PET-OMat-S+D3(BJ) (machine-learned potential) run on trigonal MgB2Br8 (P-3m1, No. 164) finished: heat of formation = -0.8 eV atom⁻¹
PBE+U run on tetragonal zinc chromite (I41/amd, No. 141) finished: heat of formation = -2.3 eV atom⁻¹; vs lab value: ZnCr2O4 (Fd-3m): formation enthalpy -1550 kJ/mol (298 K, thermochemical tables)
PBE+D3(BJ) run on trigonal Hg2PI (P3m1, No. 156) finished: heat of formation = -0.1 eV atom⁻¹
LDA run on Ga3In2P5 (R3m) finished: heat of formation = -0.3 eV atom⁻¹
r2SCAN run on trigonal Ti2Pt3Se10 (P-3m1, No. 164) (remark: doubtful: it includes the strain energy of another functional's geometry) finished: heat of formation = -0.8 eV atom⁻¹
LDA run on hexagonal cobalt(II) telluride (P63/mmc, No. 194) (remark: doubtful: it includes the strain energy of another functional's geometry) finished: heat of formation = -0.2 eV atom⁻¹; vs lab value: formation enthalpy -38 kJ/mol (298 K)
PBE run on orthorhombic ordered CoHg1.5Cd0.5 (Cmmm, No. 65) finished: heat of formation = 0.3 eV atom⁻¹
PET-OMAD-S (machine-learned potential) run on TaZn3 (Pm-3m) finished: heat of formation = -0.1 eV atom⁻¹
SevenNet-0 (machine-learned potential) run on In2AlSb3 (P3m1) finished: heat of formation = -0.1 eV atom⁻¹
r2SCAN run on tetragonal BaLaNi2O6 (P4/mmm, No. 123) finished: heat of formation = -2.1 eV atom⁻¹
SevenNet-0 (machine-learned potential) run on trigonal In2Ga3AlAs6 (P3m1, No. 156) finished: heat of formation = -0.3 eV atom⁻¹
PBE+U run on orthorhombic KEuCo4P4 (Cmmm, No. 65) finished: heat of formation = -0.7 eV atom⁻¹
LDA run on monoclinic AlB4N4P (Cm, No. 8) finished: heat of formation = -0.9 eV atom⁻¹
PBE run on LuNi5 (P6/mmm) finished: heat of formation = -0.3 eV atom⁻¹
LDA run on rhombohedral ordered In0.6Ga0.4As (R3m, No. 160) finished: heat of formation = -0.2 eV atom⁻¹
optB88-vdW run on orthorhombic Hf2TiNbN4 (Pmn21, No. 31) (remark: doubtful: it includes the strain energy of another functional's geometry) finished: heat of formation = -1.9 eV atom⁻¹